{"formula": "CoNiSi2", "sg": "Pmm2", "case": "(110) surface, 8.7 Å film", "xc": "DFT-LDA", "work function [eV]": 5.09}
{"formula": "Li2AuP", "sg": "P63/mmc", "case": "(0001) surface, 11.7 Å film", "xc": "DFT (PBEsol)", "work function [eV]": 1.96}
{"formula": "MoPb₂ intermetallic", "sg": "P6₄22, No. 181", "case": "(0001)-oriented surface, 10.1 Å slab", "xc": "DFT (PBEsol)", "work function [eV]": 3.73}
{"formula": "Mo(110) slab", "case": "17.9 Å slab", "experimental value": "work function 4.95 eV ((110) face)", "xc": "DFT (PBE)", "work function [eV]": 4.57}
{"formula": "NbMn intermetallic", "sg": "R3̄m, No. 166", "case": "(101̄0)-oriented surface, 4.3 Å slab", "xc": "DFT (PBE)", "remark": "doubtful", "work function [eV]": 3.94}
{"formula": "MgFeO₂ (magnesium iron oxide)", "sg": "R3̄m, No. 166", "case": "(112̄0)-oriented surface, 7.4 Å slab", "xc": "DFT (PBEsol)", "work function [eV]": 3.35}
{"formula": "Nb₃NiZn intermetallic", "sg": "I4mm, No. 107", "case": "(110)-oriented surface, 9.3 Å slab", "xc": "DFT (PBE)", "work function [eV]": 4.53}
{"formula": "TiVGe2", "sg": "Imm2", "case": "(100) surface, 6.4 Å film", "xc": "DFT (PBEsol)", "work function [eV]": 3.91}
{"formula": "CoNi intermetallic", "sg": "R3̄m, No. 166", "case": "(101̄0)-oriented surface, 4.9 Å slab", "xc": "DFT (PBEsol)", "work function [eV]": 4.76}
{"formula": "FeNiB₂ (iron nickel boride)", "sg": "Pmn2₁, No. 31", "case": "(010)-oriented surface, 15.6 Å slab", "xc": "DFT (PBE)", "remark": "doubtful", "work function [eV]": 4.45}
{"formula": "ZrPtSi₂ (zirconium platinum silicide)", "sg": "Pmn2₁, No. 31", "case": "(100)-oriented surface, 8.1 Å slab", "xc": "DFT-LDA", "work function [eV]": 4.37}
{"formula": "ordered W₀.₅Mo₀.₅", "case": "thin (001)-oriented layer, ~13 Å thick ({110} of the parent cubic lattice)", "xc": "DFT (PBEsol)", "work function [eV]": 4.79}